| Formula | Symmetry | Functional | Remark | Result | measured |
|---|---|---|---|---|---|
| ordered Ge0.25Si0.75 | P21/m | DFT-PBEsol | without LO-TO splitting | top zone-centre optical mode 495 cm-1 | Ge0.25Si0.75 (diamond-type random alloy, Fd-3m): highest zone-centre phonon 502 cm⁻¹ (film, 300 K, Raman scattering) |
| ordered Cs0.5Rb0.5PbI3 | P4/mmm | DFT-PBEsol | - | me* 0.15 m_e | - |